Computed values

At the r2SCAN meta-GGA level, Zn3Pd (space group I4/mmm) shows a volume of 13.9 Å³/atom.
At the r2SCAN meta-GGA level, Ta4Ti4SiGe3 (space group Amm2) (+1.2% (100) biaxial strain) shows a volume of 17.2 Å³/atom.
According to HSE06 hybrid DFT, Au2RhLu (space group P4/mmm) has a volume of 17.6 Å³/atom.
According to B3PW91, ZnPtO3 (space group R3c) has a volume of 10.6 Å³/atom.
According to DFT-LDA, ZnNiRuTi (space group Pmmm) has a volume of 12.4 Å³/atom.
According to HISS, InTi3 (space group Pm-3m) has a volume of 17.8 Å³/atom.
According to HSE06 hybrid DFT, Cu2MgGeSe4 (space group I-42m) (uniaxial strain ε = -1.5% along [001]) has a volume of 22.7 Å³/atom.
At the vdW-DF3-opt1 level, AlZnBO4 (space group I-4) shows a volume of 10.2 Å³/atom.
When unstrained SiO2 (P3221) is measured, the volume is 12.57 Å³/atom (diffraction). According to r2SCAN+D3(BJ), SiO2 (space group I-42d) (+1% uniaxial strain along [110]) has a volume of 14.6 Å³/atom.
At the DFT (PBEsol) level, Mo2BSn (space group P6_3/mmc) shows a volume of 14.7 Å³/atom.
At the SevenNet-l3i5 (machine-learned potential) level, Ni2LaCaSi4 (space group Amm2) (+1% (100) biaxial strain) shows a volume of 17.7 Å³/atom.
At the DFT (PBEsol) level, GaAlZn2Ag2Te6 (space group P1) shows a volume of 29.2 Å³/atom.
Experimentally, RbNaS (P4/nmm) has a volume of 27.78 Å³/atom (diffraction). According to PET-MAD-S 1.6 (machine-learned potential), RbNaS (space group P4/nmm) has a volume of 27.6 Å³/atom.
According to WC, Na2YBiTe4 (space group P2/m) (-1% biaxial strain in the (100) plane) has a volume of 31.3 Å³/atom.
At the DFT-LDA level, Ga4Si (space group I4/m) shows a volume of 16.9 Å³/atom.
At the r2SCAN+D3(BJ) level, In3Ga4P6As (space group R3m) (+1.5% biaxial strain in the (0001) plane) shows a volume of 23.1 Å³/atom.
According to PET-OMat-S+D3(BJ) (machine-learned potential), NbAlBa2O6 (space group Fm-3m) has a volume of 12.9 Å³/atom.
According to vdW-DF3-opt1, Sr2C3 (space group Pnnm) has a volume of 19.5 Å³/atom.
At the HSE06 hybrid DFT level, Zn4MgSeTe4 (space group R3m) (1 GPa) shows a volume of 28.1 Å³/atom.
At the DFT (PBEsol) level, AlRu2Sc3 (space group P4/mmm) shows a volume of 17.0 Å³/atom.
At the HSE06 hybrid DFT level, YSc2GaN4 (space group Pmmm) shows a volume of 11.7 Å³/atom.
At the HSE06 hybrid DFT level, GaV (space group Cmcm) shows a volume of 13.9 Å³/atom.
Experimentally, NbSi2 (P6222) has a volume of 14.60 Å³/atom (diffraction). According to PET-OMAD-S (machine-learned potential), NbSi2 (space group Cmcm) has a volume of 14.6 Å³/atom.
According to r2SCAN meta-GGA, BiCaTe3 (space group C2/m) has a volume of 41.3 Å³/atom.